compound  symmetry  case  method  calculated energy band gap [eV]  experimental value
CdSnP2  #38  -  HSE06  0.00  CdSnP2 (I-42d): band gap = 1.23 eV (77 K, direct, A transition, photoluminescence)
SiGe  #115  biaxial ε_∥ = +1.5%, (100) plane  HSE06  0.94  Si0.5Ge0.5 (alloy, amorphous): optical gap = 1.43 eV (film, hydrogenated a-Si,Ge:H, about 50 at.% Ge, magnetron sputtered, Tauc plot)
CsGeBiCl6  #149  -  HSE06  4.01  -
C4H3BrN2  P21/c  -  DD-PBE0  5.94  -
Au2Ag6P  #71  -  r2SCAN  0.00  -
MgAl  #12  same cell size and shape as MgGa  HSE06  0.00  unstrained MgAl (phase not stated): band gap = 0 eV (metallic, no gap)
Sr2AsF  #166  -  HSE06  1.73  -
YFe2Ge2  #139  same cell size and shape as YPt2Ge2  PBEsol+DMFT  0.00  unstrained YFe2Ge2 (I4/mmm): band gap = 0 eV (a metal, no gap)
Au3Cu2  #166  same cell size and shape as Pt3Cu2  PBEsol  0.00  -
GaBN2  #160  -  QSGW  4.81  -
MgPb2SSe2  Cmc21  -  r2SCAN  1.32  -
C14H10In2Cl4O4  P-1  on the lattice of C14H10Al2Cl4O4  HSE06+D3(BJ)  4.20  -
CdHgZn4O6  #156  -  HSE06  0.55  -
CuNbO3  #14  (001)-plane biaxial strain: +2%, cell clamped out of plane  HSE12s  2.19  unstrained CuNbO3 (phase not stated): band gap = 2.0 eV (approximate)
AlBiO3  P-3m1  -  HSE06  2.48  -
M'-LuTaO4  P2/c  -  HSE06  5.68  -